[r²SCAN] Ga2Zn3La3 in Cmcm: rigidity modulus = 31.2 GPa, tensile modulus = 78.5 GPa, Poisson's ratio (μ) = 0.26, ρ_calc = 6.58 g/cm³, bulk modulus −V(∂P/∂V) = 53.6 GPa, universal anisotropy index A^U = 0.53
[r²SCAN] Fe2MoB4 in Immm: rigidity modulus = 193 GPa, tensile modulus = 465 GPa, Poisson's ratio (μ) = 0.20, ρ_calc = 7.11 g/cm³, bulk modulus −V(∂P/∂V) = 261 GPa, universal anisotropy index A^U = 0.07 [experimental value: Young's modulus = 404 GPa (nanoindentation)]